First-principles data

When a Se dopant on a Be site (SeBe) in wurtzite BeO (space group P6_3mc, No. 186) (site fraction 1/36) is calculated with r²SCAN, the theoretical largest spacing between adjacent energy levels near the Fermi level is 2.367 eV and the theoretical gap between the highest occupied and lowest unoccupied levels is 2.220 eV. Measurements on undoped BeO (wurtzite, P63mc) find a band gap of 10.6 eV.
When W substituting for Cu in infinite-layer SrCuO2 (space group P4/mmm) (1 in 8) is calculated with GAM (remark: doubtful: it includes the strain energy of another functional's geometry), the substitution energy is -2.4 eV.
We ran HSE06+D3 on an ultrathin sheet of alpha-MgCl2 (space group R-3m, No. 166) (4 monolayers) and found that its CBM effective mass is 0.36 m_0.
When SnGeSSe3 (space group P21/m) is calculated with rVV10 (remark: doubtful: it relaxed to a cell whose proportions differ from the given one's by over 8%), the B0 is 34 GPa.
When Co3Pd5 (space group P4/mmm, No. 123) is calculated with PBEsol, the D(E) averaged from about 0.4 eV below to about 0.4 eV above EF is 1.126 states/eV per atom, the spin polarization ratio near the Fermi energy is -66.11 % and the highest spin moment of any atom is 1.988 Bohr magnetons.
When a H dopant on an O site (HO) in Ca4AsBiO (space group I4mm, No. 107) (site fraction 1/5) is calculated with WC, the total spin moment per cell is 0.967 Bohr magnetons and the highest spin moment of any atom is 0.172 Bohr magnetons.
We ran r²SCAN on Ta substituting for Zr (12-fold site) in Zr6SiSb2 (space group P31m) (1 in 18) and found that its a-axis length is 7.535 Å, its unit-cell parameter c is 3.935 Å, its average nearest-neighbor distance at the 12-coordinate dopant site is 3.073 Å and its volume change per atom is -1.046 %.
We ran PET-OMAD-S (machine-learned potential) on a Bi dopant on a Cu site (BiCu) in stannite Cu2CdSnS4 (site fraction 1/8) and found that its substitution energy is 2.0 eV.
We ran LDA on Fe substituting for Sn in Zn2SnSiN4 (space group I-4) (1 in 5) and found that its total spin moment per cell is 4 Bohr magnetons and its highest spin moment of any atom is 3.294 Bohr magnetons.
When a Cu dopant on a Mn site (CuMn) (8-fold site) in Mn3Al4 (space group I4/mmm, No. 139) (site fraction 1/15) is calculated with r²SCAN+rVV10, the D(E) averaged from about 0.4 eV below to about 0.4 eV above EF is 0.507 states/eV per atom, the spin polarization ratio near the Fermi energy is -37.40 %, the total spin moment per cell is 42.56 Bohr magnetons and the highest spin moment of any atom is 3.490 Bohr magnetons.
We ran r²SCAN on the (010) facet of Cu2GeO3 (space group Cc, No. 9) (5.3-Å-thick slab) and found that its theoretical minimum vertical band gap is 1.484 eV.
When Co2Ni5RuGe2Si6 (space group P1, No. 1) is calculated with PBEsol, the mean interatomic distance between ruthenium and its 13 nearest neighbouring atoms is 2.618 Å.